First-principles data

aluminum tetraoxycarbide (space group Cmc2$_1$), substitutional Au on the Al site (site 3 of 3), 1/24 substitution
functional: DSH
remark: doubtful
computed widest gap near the Fermi level: 3.252 eV

GaTaO4 (space group Pbcn)
functional: hybrid DFT (HSE06)
computed widest gap near the Fermi level: 4.673 eV
computed gap between filled and empty levels: 4.673 eV
experiment: GaTaO4 (P2/c): band gap = 4.61 eV (powder, diffuse reflectance)

HgAg$_2$GeS$_2$Se$_2$ (space group C2), neutral Se-on-S antisite, supercell size: 32 atoms
functional: hybrid DFT (HSE06)
computed widest gap near the Fermi level: 0.837 eV
computed gap between filled and empty levels: 0.837 eV

Tl$_3$CO$_3$F (space group P6$_3$/m)
functional: hybrid DFT (HSE06)
computed widest gap near the Fermi level: 3.505 eV
computed gap between filled and empty levels: 3.505 eV

CdAt$_2$ (space group R$\bar{3}$m), neutral missing Cd atom (site 1 of 2), supercell size: 24 atoms
functional: r²SCAN+D3(BJ)
computed widest gap near the Fermi level: 1.661 eV
computed gap between filled and empty levels: 0.000 eV

HfSiC$_2$ (space group P6$_3$mc)
functional: DD-r²SCANH
computed widest gap near the Fermi level: 1.658 eV
computed gap between filled and empty levels: 1.658 eV

CsH$_6$AsC$_2$Se$_2$ (space group C2/c)
functional: DFT (PBEsol)
computed widest gap near the Fermi level: 2.295 eV
computed gap between filled and empty levels: 2.295 eV

ZnMgSi$_2$O$_6$ (space group C2/c), substitutional Al on the Zn site, 1/4 substitution
functional: DFT (PBEsol)
computed widest gap near the Fermi level: 3.859 eV
computed gap between filled and empty levels: 0.000 eV